formula	symmetry	method	remark	result	observed
Al2SiO4(OH)2	Pnma	r²SCAN+rVV10	-	heat of formation -2.67 eV/atom	-
BeSO4	I-4	B3LYP	-	unit-cell parameter a 4.620 Å; lattice parameter c 6.951 Å	a = 4.493, c = 6.894 Å (tetragonal)
NdB6	Pm-3m	DFT (r2SCAN)	-	heat of formation -0.55 eV/atom	formation enthalpy -327 kJ/mol (at 298 K)
tetraboron carbide	Cm	DFT (r2SCAN)	-	heat of formation -0.12 eV/atom	B4C (R-3m): formation enthalpy -71.13 kJ/mol (298 K)
hexagonal Laves phase Mg2Ca	-	DFT (PBEsol)	-	V/N 27.6 Å³/atom	volume 28.74 Å³/atom (293 K, diffraction)
Mn2Al3Si3O11(OH)3	P21/m	r²SCAN+D3	D3 may have made this false; in its own antiferromagnetic order	net spin moment 0.00 μB/atom	-
zinc selenite	Pbca	DFT (r2SCAN)	-	V/N 13.5 Å³/atom	volume 13.40 Å³/atom (diffraction)
inverse spinel cobalt gallate	Imma	HSEsol	-	computed energy band gap 2.59 eV	CoGa2O4 (spinel, Fd-3m): optical gap 3.55 eV (single crystal, ellipsometry)